compound  symmetry  system  method  remark  highest Γ-point phonon frequency [cm^-1]  measured
BaCdPt₂In  F222  -  DFT-PBEsol  doubtful: it relaxed to a cell whose proportions differ from the given one's by over 8%; without LO-TO splitting  146  -
Ag₄ZrTe₃S  Cm  -  hybrid DFT (HSE06)  without LO-TO splitting  360  -
ScGaN2  P3m1  -  PET-MAD-S 1.6 (machine-learned potential)  without LO-TO splitting  644  -
AlNbO4  Cmmm  -  SevenNet-l3i5+D3(BJ) (machine-learned potential)  without LO-TO splitting  784  -
La₃O₄At  P4/mmm  -  r2SCAN+D3(BJ)-ATM  without LO-TO splitting  513  -
NiCu₂Al₄  I4/mmm  -  DFT-PBEsol  without LO-TO splitting  385  -
chalcopyrite CuBSe2  I-42d  -4.5% biaxial strain in the (100) plane  HISS+SOC  without LO-TO splitting  675  -
Nb₆Cr  C2/m  -  DFT (r2SCAN)  without LO-TO splitting  231  -
AuBC₄N₄  P4̄3m  -  DFT-PBEsol  without LO-TO splitting  2290  -
NaBeSb  P6̄m2  -  PET-OMAD-S (machine-learned potential)  without LO-TO splitting  529  -
Pt₃TeSSe₄  P3m1  -  r2SCAN+D3(BJ)  without LO-TO splitting  297  -
Al₂O₃  Pnma  -  DFT (r2SCAN)  without LO-TO splitting  952  Al2O3 (corundum, R-3c): highest zone-centre phonon = 751 cm⁻¹ (ceramic, Raman backscattering)
PbCdSnTe₃  P3m1  -  hybrid DFT (HSE06)  without LO-TO splitting  131  -
ordered In₀.₅Al₀.₅Sb  R3m  -  DFT-PBEsol  without LO-TO splitting  314  -
Mo₂S₂SeTe  Cm  ε_biax = +2% in the (100) plane, all other strains zero  HSE06+D3(BJ)  without LO-TO splitting  450  -
MgZn₂AsClI₂  Pm  -  hybrid DFT (HSE06)  without LO-TO splitting  304  -
Sr₄GeTeI₂  P2/m  +1.5% uniaxial strain parallel to [100]  PET-OMAD-S (machine-learned potential)  without LO-TO splitting  158  -
HfZr4  Immm  -1% biaxial strain in the (010) plane  DFT-PBEsol  without LO-TO splitting  171  -
Fr2NaInF6  Fm-3m  -  LDA+SOC  without LO-TO splitting  476  -
ZrTaRu₂  P4/mmm  -  hybrid DFT (HSE06)  without LO-TO splitting  225  -
MoPt2-type VPt₂  -  (001)-plane biaxial strain: -1%  PET-MAD-S 1.6 (machine-learned potential)  without LO-TO splitting  236  -
Cu₃AsTe₄  P4̄3m  under 0.5 GPa  SevenNet-0 (machine-learned potential)  without LO-TO splitting  174  -
HfTiN2S  I4mm  +0.5% biaxial strain in the (001) plane  DFT (LDA)  without LO-TO splitting  678  -
MnFe₂Ga  Fm3̄m  -  hybrid DFT (HSE06)  not the ground state; doubtful; without LO-TO splitting  189  -